Simulation summary

crystal	space group	functional	volume at 300 K with vibrations by r2SCAN [Å³ per atom]	experimental value
orthorhombic Dy$_{2}$Pt$_{4}$Ga$_{3}$	Cmce, No. 64	r²SCAN, at 300 K with vibrations	17.91	-
Tm3ScNi8Sn4	Pmm2	r²SCAN, at 300 K with vibrations	16.83	-
NaLaS2	Fd-3m	r²SCAN, at 300 K with vibrations	26.29	-
rhombohedral Sr$_{2}$CuO$_{2}$Cl	R$\bar{3}$m, No. 166	r²SCAN, at 300 K with vibrations	21.53	Sr2CuO2Cl (P3121): volume = 21.34 Å³/atom (diffraction)
orthorhombic Th$_{2}$Ir$_{3}$Al$_{9}$	Cmcm, No. 63	r²SCAN, at 300 K with vibrations	17.31	-
tetragonal Al$_{4}$Si$_{7}$P$_{5}$	P$\bar{4}$m2, No. 115	r²SCAN, at 300 K with vibrations	20.25	-
CoNiBeSi	P4/nmm	r²SCAN, at 300 K with vibrations	9.77	-
triclinic Na$_{2}$Sr$_{2}$PbO$_{5}$	P$\bar{1}$, No. 2	r²SCAN, at 300 K with vibrations	15.03	-
sulvanite-type Cu$_{3}$TaS$_{4}$	-	r²SCAN, at 300 K with vibrations	21.03	-
rhombohedral Rb$_{4}$BeP$_{2}$	R$\bar{3}$m, No. 166	r²SCAN+rVV10, at 300 K with vibrations	36.25	-
cubic LaB$_{6}$	Pm$\bar{3}$m, No. 221	r²SCAN, at 300 K with vibrations	10.36	volume = 10.26 Å³/atom (diffraction)
delafossite LaCuO$_{2}$	R$\bar{3}$m, No. 166	r²SCAN, at 300 K with vibrations	18.20	volume = 18.10 Å³/atom (diffraction)
half-Heusler YPdSb	F-43m	r²SCAN, at 300 K with vibrations	23.93	-
rock-salt LaSb	-	r²SCAN+rVV10, at 300 K with vibrations	35.15	volume = 34.17 Å³/atom (diffraction)
tetragonal KLaF$_{4}$	P4/mmm, No. 123	r²SCAN, at 300 K with vibrations	17.50	-
tetragonal ReAlSi	I4mm, No. 107	r²SCAN, at 300 K with vibrations	13.57	-
orthorhombic CaHSeI	Ima2, No. 46	r²SCAN, at 300 K with vibrations	30.90	-
perovskite KMgF$_{3}$	-	r²SCAN, at 300 K with vibrations	12.90	volume = 12.67 Å³/atom (diffraction)
cubic Sc$_{2}$Cr$_{3}$O$_{12}$	Ia$\bar{3}$d, No. 230	r²SCAN, at 300 K with vibrations	14.97	-
NASICON-type RbSn$_{2}$(PO$_{4}$)$_{3}$	-	r²SCAN, at 300 K with vibrations	13.60	volume = 13.39 Å³/atom (293 K, diffraction)
Na2CdSnS4	I-42m	r²SCAN+rVV10, at 300 K with vibrations	22.58	-
tetragonal AlGe$_{3}$Si$_{6}$	I$\bar{4}$m2, No. 119	r²SCAN, at 300 K with vibrations	21.43	-
trigonal Mg$_{3}$Pd$_{2}$AuH$_{3}$	P$\bar{3}$m1, No. 164	r²SCAN, at 300 K with vibrations	12.43	-
Pr2Ni5B4	C2/m	r²SCAN, at 300 K with vibrations	12.62	-